{"compound": "hexagonal La2O3", "space_group": "P-3m1", "system": "(11-20) biaxial strain, ε = +2%", "method": "DFT (PBEsol)", "remark": "without LO-TO splitting", "highest phonon wavenumber at q = 0 (without LO–TO splitting) [1/cm]": 431, "measured": "unstrained La2O3 (P-3m1): highest zone-centre phonon 408 cm⁻¹ (single crystal, Raman spectroscopy)"}
{"compound": "β-GaS", "space_group": "P63/mmc", "system": "-1.5% uniaxial strain along [11-20]", "method": "HSE06+D3", "volume [A^3/atom]": 21.8, "measured": "unstrained GaS (P63/mmc): volume 21.57 Å³/atom (diffraction)"}
{"compound": "Sc3RhCo2", "space_group": "I4/mmm", "system": "at 3 GPa", "method": "BEEF-vdW", "net spin moment [μB/atom]": 0.05}
{"compound": "Hf2Co6B", "space_group": "Fm-3m", "system": "-1.5% biaxial strain in the (001) plane", "method": "SCAN", "net spin moment [μB/atom]": 0.32}
{"compound": "Pt2Rh3", "space_group": "R-3m", "method": "DFT (PBEsol)", "volume [A^3/atom]": 14.1}
{"compound": "ordered Mg0.5Cd0.5Se", "space_group": "P-3m1", "method": "MACE-MPA-0 (machine-learned potential)", "volume [A^3/atom]": 22.5}
{"compound": "cubic BaSi2", "system": "(001) biaxial strain, ε = +1.5%", "method": "DFT (r2SCAN)", "min. optical phonon freq. at Γ (imag. as negative) [1/cm]": 56.34}
{"compound": "C10H10Br2CdN6O2", "space_group": "P-1", "method": "r2SCAN+D3(BJ)", "remark": "doubtful", "hole effective mass (harmonic mean over directions) [m_e]": 1.242}
{"compound": "YbNi2As2", "space_group": "I4/mmm", "system": "+2% biaxial strain in the (100) plane, other dimensions held", "method": "DFT (r2SCAN)", "⟨d_NN⟩ [Å]": 2.508, "shortest Ni–X distance (X in the first shell) [Å]": 2.347, "maximum first-shell Ni–neighbour separation r_max [Å]": 2.359}
{"compound": "CdHg3S4", "space_group": "R3m", "system": "+2.4% uniaxial strain along [11-20]", "method": "DFT (r2SCAN)", "energy difference ΔE with respect to the unstrained lattice [meV per atom]": 2.004, "axial stress under uniaxial loading (tensile positive) [GPa]": 1.053}
{"compound": "In8Au2CaSr", "space_group": "Pmm2", "method": "PET-OMat-S (machine-learned potential)", "E_f [eV atom⁻¹]": -0.33}
{"compound": "CrZr2HfC4", "space_group": "P-1", "system": "C2/m site ordering", "method": "hybrid DFT (HSE06)", "density of states N(E) averaged over approximately E_F ± 0.4 eV [states/eV per atom]": 0.188, "spin polarization P close to the Fermi level [%]": 50.95, "maximum site-projected spin moment [Bohr magnetons]": 2.450}
{"compound": "AgCu2Bi4", "space_group": "R-3m", "system": "at 3 GPa", "method": "DFT (r2SCAN)", "a [Å]": 4.500, "lattice parameter c [Å]": 28.32, "ρ_calc [g/cc]": 10.74, "⟨d_NN⟩ [Å]": 2.773, "shortest Bi–X distance (X in the first shell) [Å]": 2.792, "maximum first-shell Bi–neighbour separation r_max [Å]": 3.448}
{"compound": "TaCs2OBr5", "space_group": "I4mm", "method": "MACE-MPA-0 (machine-learned potential)", "E_f [eV atom⁻¹]": -1.77}
{"compound": "SiO2", "space_group": "P6222", "method": "DFT-LDA", "remark": "doubtful", "hole effective mass (harmonic mean over directions) [m_e]": 2.674}
{"compound": "ordered Sc2Se0.5Te2.5", "space_group": "Imm2", "method": "DFT (PBEsol)", "E_f [eV atom⁻¹]": -1.00}
{"compound": "ordered AlAs0.75Sb0.25", "space_group": "R3m", "system": "under uniaxial strain of +2% in the [0001] direction, other dimensions fixed", "method": "DFT (PBEsol)", "remark": "doubtful", "electron effective mass [m_e]": 0.09}
{"compound": "Sn2Mn3", "space_group": "Pnma", "system": "(001) biaxial strain, ε = -1.5%", "method": "hybrid DFT (HSE06)", "net spin moment [μB/atom]": 2.48}
{"compound": "MnFe14Si", "space_group": "Cmmm", "system": "+0.75% uniaxial strain along [100]", "method": "PBEsol+DMFT", "calculated band gap [eV]": 0.00}
{"compound": "ZrSnSe2Te2", "space_group": "Cm", "method": "MS1", "calculated band gap [eV]": 0.00}
{"compound": "Pd2ZrLi", "space_group": "P63/mmc", "method": "DFT (r2SCAN)", "volume [A^3/atom]": 16.6}
{"compound": "Cu5Ni4", "space_group": "I4/mmm", "method": "PBEsol+DMFT", "calculated band gap [eV]": 0.00}
{"compound": "BaPbAsCl", "space_group": "Pmm2", "method": "BEEF-vdW", "volume [A^3/atom]": 34.8}
{"compound": "C8H4Cl2N2", "space_group": "C2/c", "system": "at p = 1 GPa", "method": "r2SCAN+D3(BJ)", "volume [A^3/atom]": 11.1, "measured": "C8H4Cl2N2 (C2/c) at ambient pressure: volume 12.25 Å³/atom (120 K, diffraction)"}